First-principles data

With r2SCAN meta-GGA, we obtain for NbTc (P4/nmm) an atomic volume of 16 Å^3/atom.

Calculations on SrSn4Te5 (I4/m) with r2SCAN+rVV10 yield an atomic volume of 33 Å^3/atom.

With r2SCAN+rVV10, we obtain for Ga3Sb2As (Cmc21) an atomic volume of 26 Å^3/atom.

With r2SCAN+D4, we obtain for tetragonal Cl1 N1 Zn2 (#122) an atomic volume of 16 Å^3/atom.

Calculations on cubic Al1 Cu1 Ti6 (#200) with r2SCAN meta-GGA yield an atomic volume of 16 Å^3/atom.

With HSE06+D3, we obtain for orthorhombic Ga1 H4 N1 (#38) an atomic volume of 10 Å^3/atom.

Calculations on rhombohedral C1 N1 Sc1 Zr1 (#160) with r2SCAN meta-GGA yield an atomic volume of 12 Å^3/atom.

With r2SCAN meta-GGA, we obtain for monoclinic F2 Zn1 (#12) an atomic volume of 12 Å^3/atom. Experiment gives F2 Zn1 (P42/mnm) a volume of 11.56 Å³/atom (diffraction).

Calculations on rhombohedral O3 Pb2 (#161) with r2SCAN meta-GGA yield an atomic volume of 15 Å^3/atom. When O3 Pb2 (P21/c) is measured, the volume is 15.28 Å³/atom (diffraction).

Calculations on cubic Hg1 In1 Li1 Mg1 (#216) with r2SCAN meta-GGA yield an atomic volume of 20 Å^3/atom.

Calculations on LiAlH4 (I-4) with r2SCAN meta-GGA yield an atomic volume of 15 Å^3/atom. In experiments on LiAlH4 (P21/c), the volume is 11.47 Å³/atom (diffraction).

With r2SCAN meta-GGA, we obtain for rhombohedral As1 Ca1 F1 Ga1 (#166) an atomic volume of 19 Å^3/atom.